Computed values

Task: estimate the CHGNet 0.3.0 (machine-learned potential) result for Ca2N (R-3m) (remark: doubtful: it relaxed to a cell whose proportions differ from the given one's by over 8%).
Answer: volume 26.9 Å³ per atom
When it is measured, the volume is 24.02 Å³/atom (298 K, diffraction).

Task: estimate the DFT-PBE result for AlInO3 (R3c).
Answer: hole mass (harmonic mean over directions) 2.794 m_e

Task: estimate the vdW-DF-cx result for a scandium substitutional on hafnium in C15 Zn2Hf (Fd-3m) (on 1 of 8 sublattice sites) (remark: doubtful: it includes the strain energy of another functional's geometry).
Answer: substitution energy -0.24 eV

Task: estimate the PBE+D4 result for a freestanding sheet of BiSbTe3 (P2/m) (2L).
Answer: electron affinity 4.34 eV

Task: estimate the DFT (LDA) result for neutral interstitial oxygen in YLi2 (Fd-3m) (24-atom host supercell, Y-rich regime).
Answer: formation energy -6.31 eV

Q: What does PBE+D3 give for a lead substitutional on aluminum (site 2 of 3) in Al3Mg5 (Amm2) (on 1 of 24 sublattice sites)?
A: The density of states within about 0.4 eV of the Fermi level is 0.433 states/eV per atom.

Q: What does DFT (r2SCAN) give for a neutral indium vacancy defect in Ga2InAu2 (P6_3/mmc) (30-atom host supercell)?
A: The density of states within about 0.4 eV of the Fermi level is 0.345 states/eV per atom.

Task: estimate the DFT-PBEsol result for the (100) surface of Al3In2P4As (Imm2) (4.0-Å-thick slab).
Answer: electron affinity 3.74 eV

Task: estimate the DFT-PBEsol result for a tantalum substitutional on zirconium in Ga3Zr (I4/mmm) (on 1 of 9 sublattice sites).
Answer: density of states within about 0.4 eV of the Fermi level 0.277 states/eV per atom

Task: estimate the DFT-PBE result for the (100) surface of WTi (Cmmm) (6.3-Å-thick slab).
Answer: density of states within about 0.2 eV of the Fermi level 1.681 states/eV per atom

Q: What does DFT-PBEsol give for the (10-10) surface of Nb2CN (R-3m) (5.4-Å-thick slab)?
A: The mean distance to the nearest neighbour is 2.018 Å, the distance between the film's outermost nuclei is 4.361 Å and the shortest distance between two atoms is 1.951 Å.

Q: What does DFT-PBE give for LuF3 (P-3m1) (+1.2% biaxial strain in the (0001) plane)?
A: The lattice constant a is 3.919 Å and the lattice constant c is 4.245 Å.

Q: What does MACE-MPA-0+D3(BJ) (machine-learned potential) give for neutral antisite antimony on the tellurium sublattice (next to 3 Sb) in BiSb3Se3Te3 (P1) (30 atoms per supercell, pure elements as reference)?
A: The formation energy is 0.48 eV.

Q: What does optB86b-vdW give for the (010) surface of PdSe2 (Pa-3) (12.5 Å film) (remark: doubtful: it includes the strain energy of another functional's geometry)?
A: The surface energy is 0.55 J/m².

Q: What does DFT-PBE give for the (11-20) surface of Mo2CrVN4 (P-3m1) (4.2-Å-thick slab) (remark: doubtful)?
A: The surface energy is 2.33 J/m².

Q: What does DFT (r2SCAN) give for Mg3SSeTe (P3m1) (remark: doubtful: it includes the strain energy of another functional's geometry)?
A: The formation energy is -1.35 eV per atom.

Q: What does HSE06@PBE give for the (110) surface of chalcopyrite AgGaS2 (I-42d) (5.9 Å film)?
A: The electron affinity is 4.08 eV.

Task: estimate the DFT-PBE result for a cadmium substitutional on tin in NiAs-type SnAu (on 1 of 16 sublattice sites).
Answer: lattice constant a 4.392 Å, lattice constant c 5.658 Å, mean distance from the doped site to its 6 nearest neighbours 2.911 Å and change in volume per atom -0.544 %

Task: estimate the revPBE+D3(BJ) result for the (11-20) surface of AlGa3N4 (P3m1) (8.0-Å-thick slab).
Answer: electron affinity 3.74 eV

Q: What does PW91+U give for Cu3AgO2 (R-3m)?
A: The hole mass (harmonic mean over directions) is 0.725 m_e.

Task: estimate the DFT-PBEsol result for the (001) surface of MoFe2B4 (Immm) (12.5 Å film).
Answer: surface energy 2.74 J/m²

Task: estimate the WC result for SnCoRu2 (Fm-3m).
Answer: density of states within about 0.2 eV of the Fermi level 1.621 states/eV per atom, mean Fermi velocity 2.007 10⁵ m/s, spin polarisation near the Fermi level -21.63 % and largest spin moment on one atom 1.804 μB

Q: What does MACE-MPA-0+D3(BJ) (machine-learned potential) give for a silver substitutional on zinc (site 1 of 5) in Zn5SeTe4 (R3m) (on 1 of 20 sublattice sites)?
A: The substitution energy is 1.12 eV.

Q: What does DFT (LDA) give for NbLiO3 (C2/m)?
A: The volume is 11.4 Å³ per atom.
Experimentally, NbLiO3 (R3c) has a volume of 10.62 Å³/atom (diffraction).